Compound & Symmetry & System & Method & Remark & Result & expt. \\
\hline
Sn3Ge3N8 & Pm & +3% biaxial strain in the (001) plane, other dimensions held & DFT (PBEsol) & - & E$_{strained}$ − E$_{unstrained}$ 19.02 meV atom⁻¹; mean in-plane stress σ$_∥$ (positive = tensile) 7.168 GPa & - \\
Ga$_7$N$_3$As$_3$P & #160 & - & DFT (PBE) & - & cell volume per atom 18 Å³/atom & - \\
Ti$_2$TaNbSi$_2$Ge$_2$ & #25 & +2% biaxial strain in (010), no Poisson relaxation & DFT (PBE) & - & total DOS at the Fermi energy 0.517 states/eV per atom; E$_{strained}$ − E$_{unstrained}$ 15.03 meV atom⁻¹; mean in-plane stress σ$_∥$ (positive = tensile) 7.326 GPa & - \\
ZrRuCo$_5$Ge$_6$ & #35 & +3% biaxial strain in (010), no Poisson relaxation & DFT (PBEsol) & - & avg. NN distance r$_{NN}$ 2.487 Å; minimum first-shell distance around Zr 2.701 Å; distance from zirconium to the furthest atom in its first coordination sphere 3.275 Å & - \\
InBN$_2$ & #8 & uniaxial strain ε = +3% along [010] & DFT (PBEsol) & - & calculated E$_{gap}$ 0.3 eV & - \\
Al$_3$B$_3$N$_5$As & #38 & - & DFT (PBEsol) & doubtful: it includes the strain energy of another functional's geometry & heat of formation -0.3 eV/atom & - \\
MgSnO2 & Imma & +1% uniaxial strain along [010] & PBE+D3(BJ) & - & unit-cell parameter a 5.533 Å; lattice parameter b 5.633 Å; lattice parameter c 8.453 Å; density 4.412 g/cm³; avg. NN distance r$_{NN}$ 2.064 Å; minimum first-shell distance around O 2.010 Å & - \\
C40 NbSi$_2$ & - & - & DFT (PBEsol) & - & cell volume per atom 14 Å³/atom & volume = 14.60 Å³/atom (diffraction) \\
zinc-blende GaN & #216 & +2.4% biaxial strain in (001), no Poisson relaxation & r2SCAN meta-GGA & - & direction-averaged optical dielectric constant 5.759 & unstrained GaN (zinc blende, F-43m): electronic permittivity = 5.35 (single crystal, 300 K) \\
2H-CuGaO$_2$ & #194 & - & GW (G0W0@PBE) & - & calculated minimum direct band gap 2.878 eV & CuGaO2 (Pna21): optical gap = 1.47 eV (at an unstated temperature, by diffuse reflectance, on a powder) \\
CdZnO$_2$ & #166 & - & DFT (PBEsol) & - & density 7.750 g/cm³; avg. NN distance r$_{NN}$ 2.200 Å; unit-cell parameter a 3.151 Å; lattice parameter c 15.68 Å; shortest Cd–X distance (X any atom) 2.329 Å & - \\
CsKClI & #160 & - & PET-OMAD-S (machine-learned potential) & - & cell volume per atom 42 Å³/atom & - \\
MgCdZn$_2$O$_4$ & #38 & - & DFT (PBEsol) & - & total energy with respect to the Pm-ordered phase -1.913 meV atom⁻¹ & - \\
SiGe & #194 & - & DFT-LDA & - & B$_0$ 85 GPa & - \\
GeBi$_2$Te$_4$ & - & 2D sheet, in-plane strain: +4%, biaxial & PET-OMat-S (machine-learned potential) & without LO-TO splitting & highest phonon wavenumber at q = 0 (without LO–TO splitting) 128 cm⁻¹ & - \\
Bi$_2$TeO$_6$ & #148 & - & PBE+D3(BJ) & - & electron effective mass 0.63 mₑ & - \\
Li$_2$La$_2$V$_3$O$_{10}$ & #139 & - & r2SCAN meta-GGA & - & max. atomic spin moment m$_s$ 1.000 Bohr magnetons & - \\
TiAl$_2$ & #65 & biaxially strained by -1.5% in the (001) plane & PET-OMat-S (machine-learned potential) & - & E$_{strained}$ − E$_{unstrained}$ 4.662 meV atom⁻¹; mean in-plane stress σ$_∥$ (positive = tensile) -3.196 GPa & - \\
Cd$_2$AsCl & #160 & +2.4% biaxial strain in (0001), no Poisson relaxation & DFT (PBEsol) & - & E$_{strained}$ − E$_{unstrained}$ 9.123 meV atom⁻¹; mean in-plane stress σ$_∥$ (positive = tensile) 2.203 GPa & - \\
LiBeP & P4/nmm & - & DFT (PBE) & - & heat of formation -0.6 eV/atom & - \\
NbSe$_2$F & #38 & at p = 2 GPa & DFT (PBEsol) & - & unit-cell parameter a 4.065 Å; lattice parameter b 9.863 Å; lattice parameter c 10.12 Å; density 4.417 g/cm³; avg. NN distance r$_{NN}$ 2.232 Å; minimum first-shell distance around Se 2.370 Å & - \\
MgCd$_2$S$_3$ & #156 & - & DFT (PBEsol) & - & c$_{33}$ 94.28 GPa; c$_{44}$ 15.35 GPa; Poisson's ratio (Voigt–Reuss–Hill average) 0.367; polycrystalline longitudinal sound velocity 4.593 km/s; S-wave velocity of the polycrystalline material 2.107 km/s; elastic Debye temperature θ$_D$ 244.9 K & - \\
ZrHf$_3$Si$_4$ & #25 & - & DFT (PBE) & - & density 8.545 g/cm³; avg. NN distance r$_{NN}$ 2.721 Å; unit-cell parameter a 3.908 Å; lattice parameter b 7.556 Å; lattice parameter c 4.865 Å; mean first-shell distance ⟨R⟩ for the Hf site 2.958 Å & - \\
ZnCd3O4 & P-43m & - & r²SCAN+D3(BJ) & - & calculated E$_{gap}$ 0.2 eV & ZnCd3O4 (alloy, Fm-3m): optical gap = 2.8 eV \\
CaCdAlSi2 & P3m1 & - & PW91 & doubtful: it includes the strain energy of another functional's geometry & heat of formation -0.2 eV/atom & - \\
Ta$_2$S$_5$ & #12 & - & DFT (PBEsol) & - & cell volume per atom 25 Å³/atom & - \\
Hf$_2$NbO$_6$ & #164 & uniaxial strain ε = -0.75% along [1$\bar{1}$00] & DFT (PBEsol) & - & unit-cell parameter a 3.508 Å; lattice parameter c 8.731 Å; density 9.694 g/cm³; avg. NN distance r$_{NN}$ 2.151 Å; minimum first-shell distance around Nb 2.146 Å; distance from niobium to the furthest atom in its first coordination sphere 2.158 Å & - \\
ZnIn2GeO6 & P-6m2 & - & MACE-MPA-0 (machine-learned potential) & - & B$_0$ 114 GPa & - \\
KSn$_2$Cl$_5$ & #140 & - & DFT-LDA & - & electron effective mass 0.44 mₑ & - \\
Ga$_3$Al$_2$N$_5$ & #119 & uniaxial strain ε = -1% along [100] & DFT (PBE) & - & lattice parameter c 22.55 Å; density 4.912 g/cm³; avg. NN distance r$_{NN}$ 1.934 Å; minimum first-shell distance around Al 1.906 Å; distance from aluminum to the furthest atom in its first coordination sphere 1.918 Å; average strain perpendicular to the loading direction 0.238 % & - \\
GeSiO$_4$ & #5 & -1.5% [001] uniaxial strain, lateral dimensions fixed & rSCAN & - & electron effective mass 0.61 mₑ & - \\
WMoSTe$_3$ & #26 & biaxially strained by +1% in the (001) plane & rev-vdW-DF2 & - & unit-cell parameter a 3.471 Å; lattice parameter b 6.002 Å; lattice parameter c 13.90 Å; density 7.965 g/cm³; avg. NN distance r$_{NN}$ 2.581 Å; minimum first-shell distance around Te 2.721 Å & - \\